Simulation summary

Compound	Space group	Case	Theory	Remark	Result	lab value
MoWS$_{3}$Se	P3m1	-	DFT (LDA)	-	formation energy -0.97 eV/atom	-
MoTiS$_{2}$Se$_{2}$	P3m1	-	GFN1-xTB (tight binding)	doubtful: it relaxed to a cell whose proportions differ from the given one's by over 8%	volume 18.6 Å3/atom	-
Sn$_{7}$C	P3m1	-	PET-MAD-S 1.6 (machine-learned potential)	-	volume 30.4 Å3/atom	-
Ta$_{2}$SSe$_{3}$	P3m1	-	DFT-PBE	-	density of electronic states g(E) within roughly 0.2 eV on either side of the Fermi level 0.764 states/eV per atom	-
TiN (titanium nitride)	-	+1% axial strain in the [111] direction	MEAM (force field)	-	lowest Γ-point phonon frequency excluding acoustic modes (imaginary reported as negative) 465.6 cm⁻¹	-
MoGeSi	I4mm	biaxially strained by +3% in the (001) plane	DFT-PBEsol	doubtful	density of electronic states g(E) within roughly 0.2 eV on either side of the Fermi level 0.115 states/eV per atom	-
antiperovskite Co3SnC	Pm-3m	-	DFT-PBEsol	-	density of electronic states g(E) within roughly 0.2 eV on either side of the Fermi level 0.815 states/eV per atom; electron spin polarization in an energy window around E$_{F}$ -7.12 %; maximum site-projected spin moment 0.490 μ_B	-
SiGe	R$\bar{3}$m	biaxially strained by +2% in the (10$\bar{1}$0) plane	Tersoff (force field)	-	lowest Γ-point phonon frequency excluding acoustic modes (imaginary reported as negative) 142.9 cm⁻¹	-
BaMn2As2	I4/mmm	-0.5% biaxial strain in the (001) plane	DFT-PBEsol	-	length of lattice vector a 3.990 Å; c lattice constant 13.08 Å; D$_{calc}$ 6.330 g/cm³; avg. NN distance r$_{NN}$ 2.632 Å; smallest first-neighbour distance of manganese 2.446 Å; d$_{max}$ from Mn to its first coordination shell 2.446 Å	unstrained BaMn2As2 (tetragonal ThCr2Si2-type, I4/mmm): a = 4.169, c = 13.473 Å (single crystal, 293 K, single-crystal x-ray diffraction)
Mo$_{4}$SSe$_{7}$	Cm	biaxially strained by +1.6% in the (100) plane	GFN1-xTB (tight binding)	-	volume 20.5 Å3/atom	-
BiSn$_{2}$Ni$_{3}$Cu	Cm	+2% axial strain in the [001] direction	DFT-PBE	-	volume 17.9 Å3/atom	-
LaB$_{6}$ (lanthanum hexaboride)	Pm$\bar{3}$m	-	DFT-PBEsol	-	D$_{calc}$ 4.798 g/cm³; avg. NN distance r$_{NN}$ 1.848 Å; length of lattice vector a 4.132 Å; average distance from the La site to its 24 nearest neighbors 3.036 Å	density 4.7 g/cm³, a = 4.153 Å (cubic, CsCl type)
Na$_{2}$GeO$_{3}$ (sodium germanate)	Cmc2$_{1}$	biaxially strained by +3% in the (001) plane, cell otherwise fixed	HSE06@PBE	-	calculated bandgap 4.71 eV	-
Pb$_{2}$STe	Pmm2	biaxially strained by +3% in the (100) plane, cell otherwise fixed	GLLB-SC	-	average electron effective mass 0.21 mₑ	-
CdI$_{2}$ (cadmium iodide)	-	2D form	HSE06@PBE	-	IP 6.94 eV	-
PbS (lead sulfide)	Fm$\bar{3}$m	at the lattice parameters of PbSe	r²SCAN+rVV10	-	modulus of rigidity (Hill average) 27.78 GPa; E$_{Hill}$ 67.46 GPa; single-crystal elastic constant C11 93.79 GPa; single-crystal elastic constant C12 12.10 GPa; single-crystal elastic constant C44 21.37 GPa	unstrained PbS (Fm-3m): shear modulus 31.9 GPa (295 K, Voigt-Reuss-Hill average of measured elastic constants); unstrained PbS (cubic, Fm-3m): Young's modulus 84 GPa (293 K, polycrystal average from single-crystal data), C12 29.8 GPa; unstrained PbS (galena, Fm-3m): C44 25 GPa (single crystal, 298 K); unstrained PbS (rock salt, Fm-3m): C11 127 GPa (300 K)
Mo$_{3}$TaN$_{4}$	C2/m	-	DFT-PBEsol	-	volume 10.0 Å3/atom	-
MgGaAlO$_{4}$	R3m	at p = 9 GPa	vdW-DF-C09	-	volume 10.0 Å3/atom	-
W2MoS6	-	sheet	DFT-PBEsol	-	IP 5.78 eV	-
rutile tin dioxide	P4$_{2}$/mnm	-	PBE+SOC	-	lowest Γ-point phonon frequency excluding acoustic modes (imaginary reported as negative) 109.3 cm⁻¹	-
La3InC	Pm-3m	-	PET-MAD-S 1.6 (machine-learned potential)	-	aggregate compressional wave velocity V$_{P}$ 4.339 km/s; aggregate shear-wave velocity V$_{S}$ 2.433 km/s; Debye temperature from elastic wave velocities 264.7 K	-
Cr$_{2}$Zr$_{4}$C$_{3}$N$_{3}$	P4mm	nonmagnetic calculation	DFT (LDA)	doubtful: it includes the strain energy of another functional's geometry	energy relative to the FM-initialized state -151.3 meV per Cr atom	-
Pt$_{5}$Ba	P6/mmm	biaxially strained by -1% in the (0001) plane	DFT-r2SCAN	-	density of electronic states g(E) within roughly 0.2 eV on either side of the Fermi level 0.567 states/eV per atom; energy difference ΔE with respect to the unstrained lattice 3.047 meV atom⁻¹; mean in-plane stress (negative in compression) -2.357 GPa	-
ZnHgPb$_{2}$S$_{4}$	Cm	-	PBE0	-	calculated bandgap 1.97 eV	-